Calculated properties

Crystal, Space group, Case, Method, Remark, Energy of formation [eV/atom], expt.
In2SeS, P-6m2, -, PBE+D3(BJ), -, -0.54, -
Pt3Al, I4/mcm, -, PET-MAD-S 1.6 (machine-learned potential), -, -0.73, Pt3Al (P4/mbm): formation enthalpy -280 kJ/mol (quoted from the de Boer 1988 and Pretorius 1991 compilations)
zinc blende boron monophosphide, -, -, DFT (PBEsol), -, -0.44, "formation enthalpy -29 kcal/mol (cubic, 295 K, from violet phosphorus)"
Ga5InTe6, "Cm, No. 8", "isolated sheet, layer count 1", PBE+D3(BJ), -, -0.22, -
Ga3PAsSb, "P3m1, No. 156", -, r²SCAN+D3(BJ), doubtful: it includes the strain energy of another functional's geometry, -0.33, -
Ge2Al2S5, "P-3m1, No. 164", -, DFT (PBEsol), doubtful: it includes the strain energy of another functional's geometry, -0.67, -
HgPbSe2, "R3m, No. 160", "isolated sheet, layer count 1", DFT (LDA), -, -0.10, -
NiPdPtFe, "Pmmm, No. 47", -, vdW-DF, doubtful: it includes the strain energy of another functional's geometry, -0.08, -
AlGaIn2As4, "Cm, No. 8", -, DFT (PBE), doubtful: it includes the strain energy of another functional's geometry, -0.32, -
MgV2O6 (magnesium metavanadate), "C2/m, No. 12", -, BLYP, doubtful: it includes the strain energy of another functional's geometry, -2.68, -
SnHfSe4, "Pc, No. 7", -, DFT (PBE), -, -0.69, -
MgCaF4, "Cmmm, No. 65", -, PBE+D3, -, -3.66, -
Sn7GeSi4C4, "Cm, No. 8", -, DFT (PBEsol), -, 0.20, -
GeTe (germanium(II) telluride), "Ibam, No. 72", -, MACE-MPA-0 (machine-learned potential), doubtful: it includes the strain energy of another functional's geometry, 0.01, "GeTe (R3m): formation enthalpy -49.5 kJ/mol (powder, 298 K)"
V2ZrHfTe8, "P2/m, No. 10", -, DFT (LDA), doubtful: it includes the strain energy of another functional's geometry, -0.54, -
In6AsSb5, "P3m1, No. 156", -, PET-MAD-S 1.6 (machine-learned potential), -, -0.25, -